Simulation summary

PET-OMAD-S (machine-learned potential) predicts that hexagonal CaInGe [P-62m, no. 189] has an incompressibility of 49 GPa.
PET-MAD-S 1.6 (machine-learned potential) predicts that rhombohedral InVC2 [R3m, no. 160] has an incompressibility of 145 GPa.
Measurements on ThC (Fm-3m) find a bulk modulus of 125 GPa. r²SCAN gives rock-salt ThC [Fm-3m] an incompressibility of 138 GPa.
When Si (cubic diamond, Fd-3m) is measured, the bulk modulus is 98 GPa (298 K). LDA gives hexagonal diamond elemental silicon [P6_3/mmc, no. 194] an incompressibility of 94 GPa.
GGA-PBE predicts that rhombohedral Cd2SSe [R-3m, no. 166] has an incompressibility of 66 GPa.
GGA-PBE predicts that tetragonal MgHgSe2 [P-4m2, no. 115] (cell parameters taken from CdHgSe2) has an incompressibility of 34 GPa.
GGA-PBEsol predicts that rhombohedral Li2SbVO6 [R-3, no. 148] has an incompressibility of 156 GPa.
GGA-PBEsol gives InGaP2 [P-4m2] (on the lattice of InGaAs2) an incompressibility of 42 GPa.
GGA-PBEsol predicts that orthorhombic Sr2Ca2Sb2O [Imm2, no. 44] has an incompressibility of 44 GPa.
PET-OMat-S (machine-learned potential) gives Ta10Ge3Si3 [Fmm2] an incompressibility of 205 GPa.
Measurements on GaN (P63mc) find a bulk modulus of 188 GPa (hexagonal). Stillinger-Weber (force field) predicts that wurtzite gallium mononitride [P6_3mc, no. 186] has an incompressibility of 206 GPa.
Measurements on Zr (P6/mmm) find a bulk modulus of 90 GPa (synchrotron X-ray diffraction). PET-OMat-S (machine-learned potential) gives omega-phase zirconium an incompressibility of 96 GPa.
PET-OMat-S (machine-learned potential) predicts that hexagonal TaNb2N3 [P-6m2, no. 187] has an incompressibility of 327 GPa.
SevenNet-l3i5 (machine-learned potential) predicts that rhombohedral PbNi3SnS2 [R-3m, no. 166] has an incompressibility of 59 GPa.
PET-MAD-S 1.6 (machine-learned potential) predicts that orthorhombic InScN2 [Pna2_1, no. 33] has an incompressibility of 133 GPa.
LDA predicts that rhombohedral InGaNAs [R3m, no. 160] has an incompressibility of 77 GPa.
As measured, SnS2 (berndtite, P-3m1) has a bulk modulus of 29 GPa (single crystal, isothermal, linear P-V fit to 5 GPa, static compression). PET-MAD-S 1.6 (machine-learned potential) predicts that cubic SnS2 (stannic sulfide) [Fd-3m, no. 227] has an incompressibility of 47 GPa.
GGA-PBEsol gives tetragonal LiAgCl2 [P4/mmm, no. 123] an incompressibility of 47 GPa.
In the lab, unstrained GaSb (F-43m) shows a bulk modulus of 56.4 GPa (single crystal, 298 K, from single-crystal elastic constants). PET-OMat-S (machine-learned potential) gives hexagonal GaSb (gallium(III) antimonide) [P6_3mc, no. 186] (cell parameters taken from InSb) an incompressibility of 17 GPa.
PET-MAD-S 1.6 (machine-learned potential) gives orthorhombic ZrTaGe2 [Pmmm, no. 47] an incompressibility of 130 GPa.
PET-OMat-S (machine-learned potential) predicts that trigonal PtAgSn2 [P-3m1, no. 164] has an incompressibility of 67 GPa.
MACE-MPA-0 (machine-learned potential) gives orthorhombic MgSeO4 (magnesium selenate) [Cmcm, no. 63] (cell parameters taken from MnSeO4) an incompressibility of 36 GPa.
When HgGa2S4 (defect chalcopyrite, I-4) is measured, the bulk modulus is 48.1 GPa (powder, high-pressure experiment). SevenNet-l3i5 (machine-learned potential) gives triclinic HgGa2S4 (mercury gallium sulfide) [P1, no. 1] an incompressibility of 38 GPa.
CHGNet 0.3.0 (machine-learned potential) gives cubic LuIn3 [Pm-3m, no. 221] an incompressibility of 58 GPa.